LiCo₂O₄ (space group C2/c, #15) / r2SCAN+U / modulus of rigidity 81 GPa / E 209 GPa
CaAu₂Al (space group Pnma, #62) / DFT-r2SCAN / modulus of rigidity 29 GPa / E 77 GPa
RuCuZn₂ (space group I4/mmm, #139) / DFT-r2SCAN / modulus of rigidity 62 GPa / E 166 GPa
Mn₃PdF₈ (space group R3̄, #148) / r2SCAN+U / modulus of rigidity 38 GPa / E 102 GPa
TlRuO₃ (space group P3̄1c, #163) / DFT-r2SCAN / modulus of rigidity 20 GPa / E 49 GPa
Cr₂Se₂S (space group Pbcn, #60) / r2SCAN+rVV10 / modulus of rigidity 58 GPa / E 146 GPa
VRh2Ir (space group Cmcm) / DFT-r2SCAN / modulus of rigidity 158 GPa / E 403 GPa
TiVOsAl (space group F4̄3m, #216) / DFT-r2SCAN / modulus of rigidity 92 GPa / E 237 GPa
Co₃MnF₁₂ (space group P1̄, #2) / r2SCAN+U / modulus of rigidity 33 GPa / E 74 GPa
Li4RhH4 (space group I4/m) / DFT-r2SCAN / modulus of rigidity 29 GPa / E 71 GPa
Hf₃GeC₂ (space group R3̄m, #166) / DFT-r2SCAN / modulus of rigidity 129 GPa / E 314 GPa
C14 zirconium dialuminide (space group P6₃/mmc, #194) / DFT-r2SCAN / modulus of rigidity 99 GPa / E 234 GPa
nickel(III) oxide (space group R3̄c, #167) / r2SCAN+U / modulus of rigidity 81 GPa / E 214 GPa
MgZr₂CN₂ (space group P3̄m1, #164) / DFT-r2SCAN / modulus of rigidity 141 GPa / E 343 GPa
Hf₂Ni₉Ge (space group P4/mmm, #123) / DFT-PBEsol / modulus of rigidity 99 GPa / E 255 GPa
BaSrBe₄P₄ (space group Cmmm, #65) / DFT-r2SCAN / modulus of rigidity 47 GPa / E 116 GPa
MnRhBe₂ (space group Fm3̄m, #225) / DFT-r2SCAN / modulus of rigidity 103 GPa / E 259 GPa
3C-silicon carbide / DFT-r2SCAN / modulus of rigidity 203 GPa / E 470 GPa [measured: shear modulus 192 GPa (zinc blende (3C, beta), quoted earlier experiment), Young's modulus 400 GPa (β, ceramic)]
Ca₉Nb₇O₂₄ (space group P1̄, #2) / DFT-r2SCAN / modulus of rigidity 80 GPa / E 207 GPa
Al₃CrO₆ (space group P3̄1c, #163) / r2SCAN+U / modulus of rigidity 146 GPa / E 365 GPa
perovskite BiCu₃Fe₄O₁₂ / r2SCAN+U / modulus of rigidity 98 GPa / E 254 GPa
Sc2GeTe (space group R-3m) / DFT-r2SCAN / modulus of rigidity 45 GPa / E 113 GPa
ScZr4Ti3Fe16 (space group P-43m) / DFT-PBEsol / modulus of rigidity 75 GPa / E 196 GPa
MoReC (space group P63mc) / DFT-r2SCAN / modulus of rigidity 153 GPa / E 401 GPa